DFT results

Crystal	Symmetry	Functional	Result	measured
Hf3Te2	I4/mmm	r2SCAN+rVV10	density 10.60 g cm⁻³; energy above the convex hull of competing phases -31 meV atom⁻¹; crystal binding energy relative to isolated atoms 5.72 eV/atom; Fermi-level density of states 0.38 per eV per atom	-
Ca2(CN2)I2	C2/m	HSE06	theoretical lowest direct bandgap 4.98 eV	-
spinel CdGa2O4	-	r2SCAN	theoretical bandgap energy 2.4 eV	band gap 3.5 eV (powder, diffuse reflectance)
Nd2Ti3O8Br2	Pbcn	r2SCAN+rVV10	rigidity modulus 51 GPa; Young's modulus of elasticity 130 GPa	-